DFT results

r²SCAN+D4 gives SiO2 (P6222) (+2% biaxial strain in the (11-20) plane, other dimensions held) a strain-induced change in total energy of 10.17 meV per atom and a mean in-plane stress σ_∥ (positive = tensile) of 6.258 GPa.
PET-OMat-S (machine-learned potential) predicts that AuTe₂Cl (Cmcm) (P = 0.5 GPa) has a mean atomic volume of 28 Å3/atom. Experimentally, AuTe2Cl (Cmcm) at ambient pressure has a volume of 26.16 Å³/atom (diffraction).
DFT (PBEsol) gives ZrO₂ (Pca2₁) (P = 7.5 GPa) a D_calc of 6.279 g/cm3, an average distance from each atom to its closest neighbor of 2.052 Å and a smallest separation between any zirconium atom and another atom of 2.022 Å. Experiment gives ZrO2 (phase not stated) at ambient pressure a density of 5.73 g/cm³ (298 K).
DFT (PBE) predicts that TiYLa₂O₆ (P4/mmm) (P = 8 GPa) has a mean atomic volume of 14 Å3/atom.
PBE+U gives Mn₂In₂O₇ (Fd-3m) (spin-paired calculation) (remark: doubtful: it includes the strain energy of another functional's geometry) a total energy relative to the ferromagnetically initialized calculation of 3114 meV per Mn atom.
PBE+D3(BJ) gives Al₂PAs (P-4m2) (remark: without LO-TO splitting) a highest-frequency Γ mode without LO–TO splitting of 422 cm⁻¹.
DFT (PBE) predicts that B12PbSn (P4/mmm) (remark: doubtful) has a m_e* of 0.27 m₀.
DFT (PBE) gives Ti₂NbHfSi₄ (Pmm2) (P = 6 GPa) a density of states within about 0.2 eV of the Fermi energy of 0.562 states/eV per atom.
PET-OMAD-S (machine-learned potential) predicts that SnSi2CGe2 (Imm2) (-2.4% biaxial strain in the (010) plane) has a mean atomic volume of 18 Å3/atom.
DFT (r2SCAN) predicts that a sheet of Sn3Se4S2 has an E_vac − E_VBM of 6.6 eV.
PET-OMAD-S (machine-learned potential) gives MoTiN₂ (R-3m) a Voigt–Reuss–Hill shear modulus of 117.7 GPa, a Hill-averaged Young's modulus of 311.7 GPa, a C11 of 440.5 GPa, a C12 of 200.8 GPa, a C13 of 249.6 GPa and a C33 of 381.3 GPa.
LAK gives Ge2O3 (P21/c) a formation energy per atom of -1.5 eV/atom.
MACE-MPA-0 (machine-learned potential) gives Sc₂O₂Se (I4/mmm) a mean atomic volume of 15 Å3/atom.
r²SCAN+rVV10 predicts that NbTiSi₄ (Amm2) (+3% uniaxial strain parallel to [001]) has a density of states within about 0.2 eV of the Fermi energy of 0.406 states/eV per atom.
DFT (PBEsol) predicts that GaCuMg₄O₆ (P2/m) has a bulk modulus B of 146 GPa.
SevenNet-0 (machine-learned potential) predicts that Ga₂La (P6/mmm) has a mean atomic volume of 24 Å3/atom. When Ga2La (P6/mmm) is measured, the volume is 23.79 Å³/atom (diffraction).
PBE+D3 gives Ga5Al3Se8 (P3m1) (+2% biaxial strain in the (0001) plane) a m_e* of 0.12 m₀.
PBE+U gives CdNi2F8 (I422) a maximum atom-resolved spin moment of 1.150 μ_B.
DFT (PBEsol) gives RuCo2PtSi8 (Pmmm) a formation energy per atom of -0.5 eV/atom.
DFT (PBE) gives a 2D slab of MoTe₂ an E_vac − E_VBM of 4.9 eV.
DFT (PBEsol) gives MnCoPdNi (Pmmm) (+1% biaxial strain in the (001) plane) a unit-cell parameter a of 3.637 Å, a b-axis lattice constant of 3.652 Å, a unit cell dimension c of 3.640 Å, a D_calc of 9.581 g/cm3, an average distance from each atom to its closest neighbor of 2.573 Å and a smallest first-neighbour distance of cobalt of 2.573 Å.
DFT (PBE) predicts that PbRu2SnO6 (P4/mmm) (at 8 GPa) has a density of states within about 0.2 eV of the Fermi energy of 0.917 states/eV per atom.
DFT (PBE) predicts that AlGaIn₄P₆ (Pm) has a smallest first-neighbour distance of phosphorus of 2.397 Å and a longest P bond length in the first coordination shell of 2.586 Å.
DFT (r2SCAN) gives SnSi₂C₃ (Cm) a hole effective mass (harmonic mean over directions) of 0.439 m₀.